Computed values

Co4PdPt3 (space group Pmmm, orthorhombic), at 8 gigapascals by DFT-PBEsol -> theoretical band gap 0.00 eV
AgO2Sc (space group R-3m, rhombohedral), in the AgInO2 lattice by HSEsol -> theoretical band gap 3.28 eV; vs measured: unstrained AgO2Sc (R-3m): optical gap = 3.8 eV (powder, diffuse reflectance)
CuNiV (space group Imm2, orthorhombic) by vdW-DF-cx -> theoretical band gap 0.00 eV
HfSSe (space group P-6m2) by DFT-r2SCAN (remark: doubtful: so small a gap may close between the k-points) -> theoretical band gap 0.03 eV
Cu2IrPt (space group R3m, rhombohedral) by DFT-PBEsol -> theoretical band gap 0.00 eV
RuNiAl2 (space group P4/mmm), +3% shear strain between [100] and [001] by revPBE -> theoretical band gap 0.00 eV
β-Lu2O7Si2, +2% biaxial strain parallel to (010) by HSE06@PBE -> theoretical band gap 6.47 eV; vs measured: unstrained Lu2O7Si2 (C2/m): optical gap = 7.15 eV (10 K, exciton peak in synchrotron VUV luminescence excitation)
As5Ga6P (space group Cm, monoclinic), -0.75% biaxial strain parallel to (001) by HSE06@PBE -> theoretical band gap 1.20 eV
S3SbTl3 (space group R3m, rhombohedral) by DFT-PBE -> theoretical band gap 1.17 eV; vs measured: band gap = 1.78 eV (optical spectroscopy)
α-quartz O2Si (space group P3221, trigonal) by DFT-HSE06 -> theoretical band gap 7.67 eV; vs measured: band gap = 9.0 eV (quartz, approximate)
CdSn3O4, sheet by HSE06@PBE -> theoretical band gap 2.68 eV
Mo2N3W (space group P-3m1, trigonal) by SCAN -> theoretical band gap 0.00 eV
MoN7Ti4V2 (space group R3m, rhombohedral), in the ZrTi4V2N7 lattice by DFT-PBE -> theoretical band gap 0.00 eV
GaAlN2 (space group P3m1), -1% uniaxial strain along [11-20] by GW (G₀W₀@PBEsol) -> theoretical band gap 4.29 eV
ClCu2Li2N (space group Immm, orthorhombic), +0.5% biaxial strain parallel to (010) by PBE0 -> theoretical band gap 3.43 eV
AlGa3N4 (space group Cm, monoclinic) by optB88-vdW -> theoretical band gap 2.23 eV; vs measured: Al0.25Ga0.75N (alloy, amorphous): optical gap = 4.1 eV (film, from transmission cutoff near 300 nm, UV-visible transmission)